First-principles data

Mg2CdZnS4 [I-42m] | PBEsol | optical anisotropy Δn (n_e − n_o) -0.038
CdAs2 [I4122], at 1.5 GPa | PBEsol | lattice parameter a 7.849 Å | length of lattice vector c 4.655 Å | ρ_calc 6.074 g/cm³ | average distance from each atom to its closest neighbor 2.520 Å | min. As–1NN distance 2.449 Å | longest As bond length in the first coordination shell 2.663 Å; vs experiment: CdAs2 (I4122) at ambient pressure: a = 7.954, c = 4.678 Å; CdAs2 (tetragonal, I4122) at ambient pressure: density 5.88 g/cm³
Sr₂CoI₆ [C2/m] | r2SCAN | net spin moment 0.3 μ_B/atom
ZrHf₂Mg [P4mm] | LAK | formation energy per atom 0.0 eV/atom
Cs2AuAs [Cmcm], at 8 GPa | r2SCAN | mean atomic volume 29 Å³ per atom
TiMo₂Se₆ [C2/m] | r²SCAN+rVV10 | lowest ω_opt(Γ) (< 0 if imaginary) 32.55 1/cm
TiSn₂Te₆ [C2/m] | rev-vdW-DF2 | mean atomic volume 32 Å³ per atom
ordered Cs₀.₅Rb₁.₅S [P4̄m2] | HSEsol | mean atomic volume 39 Å³ per atom
Sr3SeTe2 [P-3m1] | revM11 | theoretical direct band gap 7.780 eV
IrRbCs₂O₆ [Fm3̄m] | r2SCAN | effective mass of electrons 1.26 mₑ
AgMg2Ga [R3m] | PET-MAD-S 1.6 (machine-learned potential) | G_Hill 22.50 GPa | E_VRH 59.42 GPa | C11 77.17 GPa | C12 46.75 GPa | C13 33.40 GPa | C33 118.8 GPa
CuMnSe₂ [P4̄m2] | HSE06 (remark: doubtful: it includes the strain energy of another functional's geometry) | formation energy per atom -0.5 eV/atom
aluminium monoselenide [Fm3̄m] | r²SCAN+D3(BJ) | D(E) averaged from about 0.2 eV below to about 0.2 eV above E_F 0.427 states/eV per atom | ⟨v_F⟩ 8.770 10⁵ m/s | relative energy E_rel (reference: R3m structure) 370.8 meV per atom
lanthanum orthoantimonate [Cmmm] | r2SCAN | effective mass of electrons 0.39 mₑ
CoAgCuBr₄ [I4̄] | HSE06 | theoretical energy gap 3.1 eV
Rb2YBiTe4 [P2/m] | evGW0@PBEsol | theoretical energy gap 2.4 eV